DFT results

Within GGA-PBEsol, Al6N3PAs2 (#157) is found to have a calculated band gap of 0.00 eV. Within HSEsol, MoWSiGe3 (#8) (-0.5% strain applied along the [100] axis) is found to have a calculated band gap of 0.00 eV. MgZnO2 (R3m) (-1% biaxial strain in the (0001) plane) was studied in HSE06@PBE, where its calculated band gap equals 3.48 eV. When MgZnO2 (alloy, P63mc) is measured, the band gap is 4.5 eV (film). Mn3Nb2Ti (#123) (-1% strain applied along the [100] axis) was studied in AM05, where its calculated band gap equals 0.00 eV. Within HSE, SrIn2 (P4/nmm) is found to have a calculated band gap of 0.00 eV. AgZr4 (#139) was studied in HSE, where its calculated band gap equals 0.00 eV. Nb2TiN3 (#186) was studied in HSE, where its calculated band gap equals 0.00 eV. Within r²SCAN, BaCa3SbTe2Cl (Immm) is found to have a calculated band gap of 0.99 eV.